Within PBEsol, the Cd(In) defect (site 2 of 3) in ScIn₃O₆ (space group No. 146) (16.7% Cd doping) is found to have an a of 5.480 Å, a lattice parameter c of 14.57 Å, a ⟨d⟩ from the doped site to its 6 NNs of 2.278 Å and a change in average atomic volume of 1.076 %.

An atomically thin sheet of BiSbSeTe₂ (space group No. 160) (thickness of 2 layers) was studied in HSE06@PBE (remark: doubtful), where its ionization energy equals 4.93 eV.

the InAlPAs(112̄0) surface (space group No. 160) (film thickness 4.1 Å) was studied in RPBE, where its EA equals 3.45 eV.

Within PBEsol, the neutral V(As) defect (site 4 of 5) in ordered Ga₀.₄In₀.₆As (space group No. 8) (40-atom supercell, referenced to the pure elements) is found to have a formation enthalpy of 2.49 eV.

Within PBEsol, the neutral Te(S) defect in a sheet of MoSTe (periodic cell with 36 atoms) (remark: doubtful) is found to have an ionization energy of 4.58 eV.

Experimentally, MoS2 (P63/mmc) has a formation enthalpy of -65.8 kcal/mol, or -0.951 eV/atom (298 K). 3R-MoS₂ (space group No. 160) was studied in LDA, where its E_form equals -1.10 eV per atom.

The neutral Liᵢ defect in Hf₂ZrTiO₈ (space group No. 6) (periodic cell with 24 atoms) was studied in PBE+U (remark: doubtful), where its total magnetic moment per cell equals 1 Bohr magnetons and its maximum atom-resolved spin moment equals 0.477 Bohr magnetons.

Within HSE06@PBE, the InGa₂P₃(100) surface (space group No. 119) (film thickness 5.9 Å) is found to have a calculated E_g of 0.91 eV.

Within PBE, ordered Hf₀.₅Zr₀.₅N (space group No. 123) is found to have a single-crystal elastic constant C13 of 107.9 GPa, a single-crystal elastic constant C33 of 560.2 GPa, a single-crystal elastic constant C44 of 116.0 GPa, a ν_VRH of 0.253, a polycrystalline longitudinal sound velocity of 6.694 km s⁻¹ and a transverse elastic wave velocity in the polycrystal of 3.851 km s⁻¹.

The neutral Al(Y) defect in YAlSi (space group No. 63) (36-atom supercell, referenced to the pure elements) was studied in r²SCAN, where its formation enthalpy equals 3.44 eV.

In the lab, SiO2 (phase not stated) shows a mean surface energy of 0.287 J/m². Within PW91, the (001) surface of stishovite (SiO2) (space group P42/mnm) (4.0 Å film) (remark: doubtful: it includes the strain energy of another functional's geometry) is found to have a specific surface energy of 2.85 J m-2.

Within PBEsol, the Cl(N) defect in rocksalt TiN (space group No. 225) (1-in-16 replacement) (remark: doubtful: it includes the strain energy of another functional's geometry) is found to have an energy of substitution of 4.02 eV.

Within SCAN, MgZnSi₂O₆ (space group No. 146) (remark: doubtful: it includes the strain energy of another functional's geometry) is found to have an excess enthalpy over a mechanical mixture of R3̄ ZnSiO₃ and R3̄ MgSiO₃ of -4.290 meV per atom.

the B20 RuGe(001) surface (film thickness 4.8 Å) was studied in PBEsol (remark: doubtful: the cells may differ in a second way, such as a distortion that only some of them made, so their differences needn't come from the stated change), where its specific surface energy equals 1.54 J m-2.

Within PBEsol, the C54 TiGe₂(100) surface (film thickness 7.6 Å) is found to have an electronic DOS in a window of about ±0.2 eV centered on the Fermi energy of 0.792 states/eV per atom.

the CsVBr₃(112̄0) surface (space group No. 194) (film thickness 14.9 Å) was studied in PBEsol (remark: not the ground state), where its specific surface energy equals 0.14 J m-2.

The neutral V(Ga) defect (site 3 of 3) in InGa₃TeSe₃ (space group No. 156) (+2% biaxial strain in the (0001) plane of the ordered structure, 32-atom supercell, referenced to the pure elements) was studied in PBE+D3(BJ), where its formation enthalpy equals 2.63 eV.

Within r²SCAN, the neutral Geᵢ defect in ordered Ge₀.₇₅Si₀.₂₅ (space group No. 166) (Si-rich limit, 32-atom supercell) (remark: doubtful: it includes the strain energy of another functional's geometry) is found to have a formation enthalpy of 3.50 eV.

Within SevenNet-0 (machine-learned potential), the neutral V(La) defect in LaH₂F (space group No. 191) (32-atom supercell, referenced to the pure elements) is found to have a formation enthalpy of 7.83 eV.

RbKLa₂Te₄ (space group No. 12) was studied in PBE, where its a equals 17.00 Å, its lattice parameter b equals 4.738 Å, its lattice parameter c equals 8.205 Å, its ρ equals 4.648 g/cm3, its average nearest-neighbor distance equals 3.349 Å and its lattice parameter β (conventional cell) equals 99.21 °.

The (100) surface of AgInSe2 (space group P4/nmm) (3.9 Å film) was studied in PBEsol, where its electronic DOS in a window of about ±0.2 eV centered on the Fermi energy equals 0.210 states/eV per atom.

A sheet of WSTe (space group P63mc) (3 layers) was studied in optB88-vdW (remark: doubtful), where its work function equals 3.17 eV.

Within PET-MAD-S 1.6 (machine-learned potential), Nb₂V₂CN₃ (space group No. 8) (remark: without LO-TO splitting) is found to have a top zone-centre optical mode of 698 cm^-1.

Within MACE-MPA-0 (machine-learned potential), the ordered Bi₂S₁.₅Te₁.₅(010) surface (space group No. 8) (film thickness 4.2 Å) is found to have a specific surface energy of 0.23 J m-2.

InSn3 (space group I4/mmm) was studied in PET-OMAD-S (machine-learned potential), where its single-crystal elastic constant C44 equals 18.37 GPa, its ω_max(Γ) of the simulation cell equals 112.1 cm^-1, its ν_VRH equals 0.427, its polycrystalline longitudinal sound velocity equals 2.866 km s⁻¹, its transverse elastic wave velocity in the polycrystal equals 1.020 km s⁻¹ and its Debye temperature from elastic wave velocities equals 116.4 K.

the LaYO₃(112̄0) surface (space group No. 156) (film thickness 9.5 Å) was studied in r²SCAN, where its calculated E_g equals 3.29 eV.

MoSn₂ (space group No. 180) was studied in mBJ, where its calculated E_g equals 0.37 eV.

Within r²SCAN, the CdZnSeTe(112̄0) surface (space group No. 160) (film thickness 6.4 Å) is found to have a calculated E_g of 1.95 eV.

The neutral Ptᵢ defect in PtCuAl₃ (space group No. 156) (periodic cell with 30 atoms) was studied in PBE, where its maximum atomic displacement in the host lattice equals 2.850 Å.

As measured, GaSe (P63/mmc) has a band gap of 3.5 eV (film, doped, 1 layer, 77 K, scanning tunnelling spectroscopy). Within PBE+D3(BJ), an atomically thin sheet of beta-GaSe (1-layer slab) is found to have a calculated E_g of 2.05 eV.

Within PBEsol, AgAl (space group No. 187) is found to have an electronic DOS in a window of about ±0.2 eV centered on the Fermi energy of 0.258 states/eV per atom and a Fermi-surface average of v_F of 9.831 10⁵ m/s.

the rutile SnO₂(001) surface (space group No. 136) (film thickness 6.4 Å) was studied in vdW-DF-cx (remark: doubtful: it includes the strain energy of another functional's geometry), where its specific surface energy equals 1.91 J m-2.